DFT results

CaMgBi (space group I4/mmm) / r2SCAN+rVV10 / magnetic moment: 0.00 μB per atom
Mg5ScNb5SiO21 (space group P1) / r2SCANh / mass density: 4.02 g/cc / energy relative to competing phases: 59 meV per atom
ZnGa2SnN4 (space group Pmn21, #31) / r2SCAN+rVV10 / mass density: 6.39 g/cc / energy relative to competing phases: 10 meV per atom / cohesive energy of the solid: 4.20 eV/atom
Rb2B10O14(OH)4·H2O (space group P-1, #2) / an optimally tuned hybrid with spin-orbit coupling / computed energy band gap: 10.42 eV
V5O9 (space group C2/c, #15) / r2SCAN meta-GGA / computed energy band gap: 0.00 eV [lab value: V5O9 (P-1): band gap 0.2 eV]
KNbTeO6 (space group Ima2, #46) / HSE06 hybrid DFT / magnetic moment: 0.00 μB per atom
IrSbS (space group Pca21, #29) / r2SCAN+rVV10 / volume: 18.5 Å3/atom [lab value: volume 18.23 Å³/atom (diffraction)]
GaAlO3 (space group Pna21, #33), (010) surface / the study of adsorption in HSE06 (starting from r2SCAN's structures) / ΔE_ads(OH) at the HSE06 level: 0.46 eV
Nb6GaC4 (space group Cmcm) / r2SCAN meta-GGA / bulk elastic modulus: 239 GPa
SeO2 (selenium dioxide) (space group Pmc21, #26) / HSE06 hybrid DFT / computed smallest direct band-gap energy E_g,dir: 5.45 eV
Y2Zn4HfO4S5 (space group P-4m2), (001) surface / r2SCAN meta-GGA (remark: may be polar) / specific surface energy: 2.56 J/m2
NaCu3Hf2O6 (space group C2/m, #12) / HSE06 hybrid DFT / computed smallest direct band-gap energy E_g,dir: 3.68 eV / computed E_g (with SOC): 3.63 eV / mass density: 6.73 g/cc / energy relative to competing phases: 2 meV per atom
Li2CuAs (space group F-43m, #216) / DD-r2SCANH with spin-orbit coupling / DD-r2SCANH minimum direct gap minus fundamental gap: 0.00 eV
corundum-type Mg4Ta2O9 (space group P-3c1, #165) / r2SCANh / E_f: -3.11 eV/atom
SrIr4In2Ge4 (space group I-42m, #121) / the study of doping limits (r2SCAN, against HSE06's band edges) / p-type pinning energy relative to the VBM: -0.41 eV
B2 MgAg (space group Pm-3m, #221), (210) surface / r2SCAN meta-GGA / E_vac − E_F: 3.88 eV